Computed values

r²SCAN predicts that trigonal CaRh<sub>2</sub>As<sub>2</sub> [#154] has a volume of 19.6 Å³/atom.

HSE gives Cu2ZnSnSeS3 [P1] a volume of 21.0 Å³/atom.

r²SCAN predicts that orthorhombic MoRh<sub>5</sub>IrB<sub>3</sub> [#36] has a volume of 11.9 Å³/atom.

r²SCAN predicts that cubic MgCo<sub>3</sub>Rh<sub>4</sub> [#229] has a volume of 13.3 Å³/atom.

In the lab, Li2MoO4 (R-3) shows a volume of 13.49 Å³/atom (150 K, diffraction). GGA-PBE predicts that orthorhombic Li<sub>2</sub>MoO<sub>4</sub> (lithium molybdate) [#70] has a volume of 15.9 Å³/atom.

r²SCAN gives monoclinic RbFeS<sub>2</sub> [#5] a volume of 26.1 Å³/atom.

r²SCAN predicts that tetragonal TiFeCo<sub>2</sub> [#123] has a volume of 12.4 Å³/atom.

r2SCAN+U gives trigonal MnOs<sub>2</sub>O<sub>6</sub> [#149] a volume of 10.5 Å³/atom.

GGA-PBEsol predicts that Ba2PbTeO6 [R-3] has a volume of 16.0 Å³/atom.

r²SCAN predicts that tetragonal ZrIr<sub>2</sub>Cu [#139] has a volume of 15.3 Å³/atom.

r²SCAN predicts that tetragonal IrOs<sub>2</sub>O<sub>6</sub> [#136] has a volume of 10.6 Å³/atom.

r2SCAN+rVV10 predicts that monoclinic Y<sub>2</sub>CoBr<sub>2</sub> [#11] has a volume of 27.2 Å³/atom.